## PdPtAuCu2 (Cm, no. 8)
EAM (force field) results
isotropic aggregate VS: 1.773 km s⁻¹
θD^el: 248.1 K

## LaSeO3F (P-1, no. 2), -1.5% uniaxial deformation along [001]
PBEsol results
strain-induced change in total energy: 1.877 meV/atom
stress along the uniaxial loading direction (positive for tension): -2.123 GPa

## MgZrTiO5 (Cmc21), at 8 GPa
HSE06 results
calculated Eg (direct): 5.209 eV

## Pb3HgSe2Te2 (P3m1, no. 156)
HSE12 results
calculated energy gap: 1.43 eV

## Sn4SiGe3 (Pmm2, no. 25), shear strain of +6.75% between the [001] and [100] directions
PBEsol results
lowest zone-center optical phonon frequency (negative if imaginary): 28.83 1/cm

## barium zinc oxysulfide (Cmcm, no. 63)
HSE06 results
calculated energy gap: 3.44 eV
observed: band gap = 3.9 eV (powder, diffuse reflectance)

## TiAs2O6Br2 (P-3)
G0W0+BSE results
589 nm refractive index with excitonic contributions included: 2.109

## CdZn2HgSeTe3 (Cm, no. 8), -1% (001) biaxial strain
PET-OMAD-S+D3(BJ) (machine-learned potential) results
lowest zone-center optical phonon frequency (negative if imaginary): 17.47 1/cm

## PtSe (P42/mmc, no. 131)
LDA results
mean density of states in a window of roughly ±0.2 eV centred on EF: 0.118 states/eV per atom
average Fermi velocity: 2.195 10⁵ m/s

## MgZn3Se2Te2 (C2, no. 5)
PBEsol results
largest normal-mode wavenumber at the simulation cell's Brillouin-zone center: 289.1 1/cm
mixing energy relative to Zn2SeTe and Mg2SeTe in the I-42d structure: 10.69 meV/atom
directional harmonic mean hole mass ⟨1/mh*⟩⁻¹: 0.274 m_0

## europium oxychloride (R-3m, no. 166)
HSE06 results
remark: doubtful
calculated energy gap: 3.16 eV

## MgPd2Sb (Immm)
optB86b-vdW results
mean density of states in a window of roughly ±0.4 eV centred on EF: 0.323 states/eV per atom

## GaAlB2N4 (Amm2, no. 38), +1.6% (001) biaxial strain
PBEsol+D3(BJ) results
calculated energy gap: 2.99 eV

## Ga3SnCN3 (Pm, no. 6)
r2SCAN results
remark: doubtful
static εr: 11.4

## PNO (P32, no. 145)
r2SCAN+D4 results
calculated Eg (direct): 6.500 eV

## SrTe (P63/mmc)
PET-OMAD-S+D3(BJ) (machine-learned potential) results
cell volume per atom: 34.8 Å^3/atom

## GdY3O4F4 (Cm, no. 8)
BEEF-vdW results
remark: doubtful: it includes the strain energy of another functional's geometry
mixing energy relative to GdOF and YOF in the R-3m structure: 1.569 meV/atom

## Co3PtMn4 (Im-3m, no. 229)
PET-OMat-S (machine-learned potential) results
VRH shear modulus G: 81.45 GPa
E_VRH: 216.0 GPa
C11: 268.5 GPa
C12: 176.4 GPa
C44: 119.3 GPa
Poisson's ratio (Voigt–Reuss–Hill average): 0.326

## Ba4SeS5 (Cm, no. 8)
r2SCAN results
orientationally averaged electronic relative permittivity εr,∞: 5.520
static refractive index n(0) averaged over directions: 2.349

## K2ScTlI6 (R3, no. 146)
r2SCAN results
me*: 1.30 m_0

## LaFBr2 (P63/mmc, no. 194), +0.75% uniaxial deformation along [11-20]
r2SCAN+D3(BJ) results
strain-induced change in total energy: 0.342 meV/atom
stress along the uniaxial loading direction (positive for tension): 0.540 GPa

## Ir5Co3 (P4/mmm, no. 123)
SevenNet-l3i5 (machine-learned potential) results
lowest zone-center optical phonon frequency (negative if imaginary): 64.00 1/cm

## K2SrSnS4 (I-42m), -3% biaxial strain in the (001) plane
r2SCAN results
strain-induced change in total energy: 8.634 meV/atom
direction-averaged in-plane stress σip (positive for tension): -1.826 GPa

## Fe2Bi2O7 (C2/m, no. 12)
rev-vdW-DF2 results
largest atomic spin magnetic moment: 2.350 μB

## Mo2RhPt (Pmmm)
LDA results
remark: doubtful: it includes the strain energy of another functional's geometry
ΔHf: -0.27 eV per atom

## Na2LaYTe4 (P2/m, no. 10)
r2SCAN results
density: 4.879 g/cm³
nearest-neighbor distance averaged over all atoms: 3.168 Å
a: 7.856 Å
b-axis length: 4.533 Å
unit-cell parameter c: 7.938 Å
angle between the a and c axes of the conventional cell: 109.2 °

## Al2GaN3 (R3, no. 146)
PBEsol results
remark: without LO-TO splitting
ω_max(Γ): 704 1/cm

## BaPtAs2 (P2/m, no. 10)
HISS+SOC results
cell volume per atom: 25.3 Å^3/atom

## IrPtGeSi (Pmn21, no. 31)
PBEsol results
mean density of states in a window of roughly ±0.2 eV centred on EF: 0.142 states/eV per atom
VRH shear modulus G: 92.54 GPa
E_VRH: 241.3 GPa
Poisson's ratio (Voigt–Reuss–Hill average): 0.304
longitudinal wave velocity of the polycrystalline aggregate: 4.940 km s⁻¹
isotropic aggregate VS: 2.623 km s⁻¹

## Cu2InAlSe4 (I-4, no. 82)
PBEsol results
cell volume per atom: 22.6 Å^3/atom

## K4Na2PAs (P-6m2, no. 187)
PET-OMat-S (machine-learned potential) results
lowest zone-center optical phonon frequency (negative if imaginary): 58.65 1/cm

## HfTiZn4 (Pmmm, no. 47)
PBEsol results
remark: without LO-TO splitting
ω_max(Γ): 261 1/cm